LDA run on KOsF6 (R-3m) finished: volume = 13 Å³/atom [measured: KOsF6 (R-3): volume 15.14 Å³/atom (diffraction)]
HSE run on Sn2Ge3S2Te3 (Cm), -0.5% uniaxial strain along [100] finished: computed band gap = 0.8 eV
MACE-MPA-0 (machine-learned potential) run on RbBa2AgBr6 (R3) finished: lowest optical phonon at the zone centre (negative if imaginary) = 28.98 cm⁻¹
GGA-PBEsol run on SrAu2GaSn (Imm2) finished: lowest optical phonon at the zone centre (negative if imaginary) = 43.79 cm⁻¹
HISS run on Rh3Sn (I4/mmm) finished: computed band gap = 0.0 eV
HSE run on W2RhAg (I4/mmm) finished: computed band gap = 0.0 eV
optB88-vdW run on CaLaRu2Sn2 (P4mm) finished: density of states within about 0.2 eV of the Fermi level = 0.643 states/eV per atom
PET-OMat-S (machine-learned potential) run on ZrAuGa (P63/mmc) finished: formation energy = -0.6 eV/atom
LAK run on V3NbC2N2 (Pmm2) finished: magnetic moment = 0.2 μB/atom
GGA-PBEsol run on ZnSnSb2 (I-42d), -1% uniaxial strain parallel to [110] finished: volume = 31 Å³/atom
r²SCAN run on AuBe5-type ZrCu5 finished: formation energy = -0.1 eV/atom
r²SCAN run on CoNi2Mn (R-3m) finished: density = 8.382 g/cm³, mean distance to the nearest neighbour = 2.491 Å, lattice constant a = 2.561 Å, lattice constant c = 24.20 Å, mean distance from the Mn site to its 12 nearest neighbours = 2.540 Å
HSEsol run on CaYCuGa (F-43m) finished: elastic constant C44 = 47.87 GPa, Poisson's ratio (Hill average) = 0.265, longitudinal speed of sound in a polycrystal = 4.550 km/s, transverse speed of sound in a polycrystal = 2.574 km/s, elastic Debye temperature = 304.0 K
PET-OMat-S (machine-learned potential) run on Sc3Te2Se (P-3m1) finished: lowest optical phonon at the zone centre (negative if imaginary) = 89.52 cm⁻¹
PET-OMat-S (machine-learned potential) run on Sr2Au3Pb (R-3m) finished: volume = 26 Å³/atom
HSE run on HfTiCSb (P63mc) finished: density of states within about 0.2 eV of the Fermi level = 0.443 states/eV per atom
PET-MAD-S 1.6 (machine-learned potential) run on K2CaH3F (Immm) finished: shear modulus (Hill average) = 17.87 GPa, Young's modulus (Hill average) = 42.91 GPa, Poisson's ratio (Hill average) = 0.201, longitudinal speed of sound in a polycrystal = 5.291 km/s, transverse speed of sound in a polycrystal = 3.237 km/s, elastic Debye temperature = 395.2 K
r²SCAN run on ScTiCu4GaAl (P4/mmm) finished: formation energy = -0.4 eV/atom
GGA-PBEsol run on Cd3Mg3Se5Te (P3m1) (remark: without LO-TO splitting) finished: highest zone-center phonon = 316 cm-1
HSE run on CuAlO2 (I-42d) finished: highest zone-centre vibration of the computed cell = 799.7 cm⁻¹
r2SCAN+rVV10 run on Pb2TeI2 (R-3m) finished: volume = 39 Å³/atom
r²SCAN run on Na3AgF3Br (Pm-3m) (remark: doubtful) finished: hole mass (harmonic mean over directions) = 1.545 m_e
PBEsol+D3(BJ) run on Li2CuGaF6 (C2/m) finished: lowest optical phonon at the zone centre (negative if imaginary) = 51.82 cm⁻¹, mean electronic relative permittivity = 2.445, long-wavelength refractive index (mean over directions) = 1.564
HSE run on Sc5AlN6 (P2/m) finished: electron effective mass = 0.28 m_e
r²SCAN run on In4Al2PAs5 (P3m1) finished: volume = 26 Å³/atom
r²SCAN run on Bi2S2Se (Pnnm) finished: volume = 30 Å³/atom
GGA-PBEsol run on In5AlN3P3 (P3m1), +5.4% shear strain between [0001] and [1-100] (remark: without LO-TO splitting) finished: highest zone-center phonon = 675 cm-1
r²SCAN run on Ba2MgCrO6 (Fm-3m) finished: shear modulus (Hill average) = 82.44 GPa, Young's modulus (Hill average) = 206.0 GPa, Poisson's ratio (Hill average) = 0.249, longitudinal speed of sound in a polycrystal = 6.445 km/s, transverse speed of sound in a polycrystal = 3.724 km/s
PBEsol on HSE06 bands with spin–orbit coupling run on Al3PSb2 (P3m1), at 1.5 GPa finished: electron mobility at 300 K (mean over directions) = 1306 cm²/(V s), electron mobility at 300 K (in the basal plane) = 1489 cm²/(V s), electron mobility at 300 K (along c) = 938.0 cm²/(V s), hole mobility at 300 K (mean over directions) = 767.4 cm²/(V s), hole mobility at 300 K (in the basal plane) = 1064 cm²/(V s), hole mobility at 300 K (along c) = 174.2 cm²/(V s)
EAM (force field) run on Ti8Mo2CuNi (I4/mmm) finished: shear modulus (Hill average) = 48.61 GPa, Young's modulus (Hill average) = 129.7 GPa, elastic constant C11 = 226.7 GPa, elastic constant C12 = 57.65 GPa, elastic constant C13 = 117.6 GPa, elastic constant C33 = 140.9 GPa
r²SCAN run on AlB2N3 (P3m1) finished: lattice constant a = 2.751 Å, lattice constant c = 6.761 Å, density = 3.397 g/cm³, mean distance to the nearest neighbour = 1.591 Å
HISS run on TiNbPtAl5 (Pmm2) finished: density of states within about 0.2 eV of the Fermi level = 0.335 states/eV per atom